Simulation summary

1. KLiWO₄ in Cc, element: O: a learned potential, harmonic, on a structure that the potential relaxed and DFT didn't frequency of the softest zone-centre optic mode with a machine-learning interatomic potential (negative when imaginary) 44 cm⁻¹, highest Γ-point phonon frequency without LO-TO splitting (machine-learning potential) 955 cm⁻¹, minimum phonon frequency over cell-doubling q-points with a machine-learned interatomic potential (negative values denote imaginary frequencies) 30 cm⁻¹, frequency of the most unstable phonon mode with a machine-learned interatomic potential (negative, or 0 if all modes are stable) 0 cm⁻¹, maximum phonon frequency (machine-learning potential) 958 cm⁻¹, mean phonon frequency ⟨ω⟩ (MLIP) 359 cm⁻¹
2. Li₂PdSi in F4̄3m, element: Si: a learned potential, harmonic, on a structure that the potential relaxed and DFT didn't frequency of the softest zone-centre optic mode with a machine-learning interatomic potential (negative when imaginary) 206 cm⁻¹, highest Γ-point phonon frequency without LO-TO splitting (machine-learning potential) 461 cm⁻¹, minimum phonon frequency over cell-doubling q-points with a machine-learned interatomic potential (negative values denote imaginary frequencies) 89 cm⁻¹, frequency of the most unstable phonon mode with a machine-learned interatomic potential (negative, or 0 if all modes are stable) 0 cm⁻¹, maximum phonon frequency (machine-learning potential) 479 cm⁻¹, mean phonon frequency ⟨ω⟩ (MLIP) 280 cm⁻¹
3. Y4Sn3Si in Amm2: PET-OMAD, harmonic, on a structure that the potential relaxed and DFT didn't frequency of the softest zone-centre optic mode with a machine-learning interatomic potential (negative when imaginary) 69 cm⁻¹, highest Γ-point phonon frequency without LO-TO splitting (machine-learning potential) 268 cm⁻¹, minimum phonon frequency over cell-doubling q-points with a machine-learned interatomic potential (negative values denote imaginary frequencies) 35 cm⁻¹, frequency of the most unstable phonon mode with a machine-learned interatomic potential (negative, or 0 if all modes are stable) 0 cm⁻¹, maximum phonon frequency (machine-learning potential) 271 cm⁻¹, mean phonon frequency ⟨ω⟩ (MLIP) 141 cm⁻¹
4. BaSbO₃ in P1̄: a learned potential, harmonic, on a structure that the potential relaxed and DFT didn't frequency of the softest zone-centre optic mode with a machine-learning interatomic potential (negative when imaginary) 34 cm⁻¹, highest Γ-point phonon frequency without LO-TO splitting (machine-learning potential) 693 cm⁻¹, minimum phonon frequency over cell-doubling q-points with a machine-learned interatomic potential (negative values denote imaginary frequencies) -23 cm⁻¹, frequency of the most unstable phonon mode with a machine-learned interatomic potential (negative, or 0 if all modes are stable) -23 cm⁻¹, maximum phonon frequency (machine-learning potential) 706 cm⁻¹; vs experiment: BaSbO3 (breathing-distorted cubic perovskite, Fm-3m): highest zone-centre phonon 672 cm⁻¹ (powder, Raman scattering)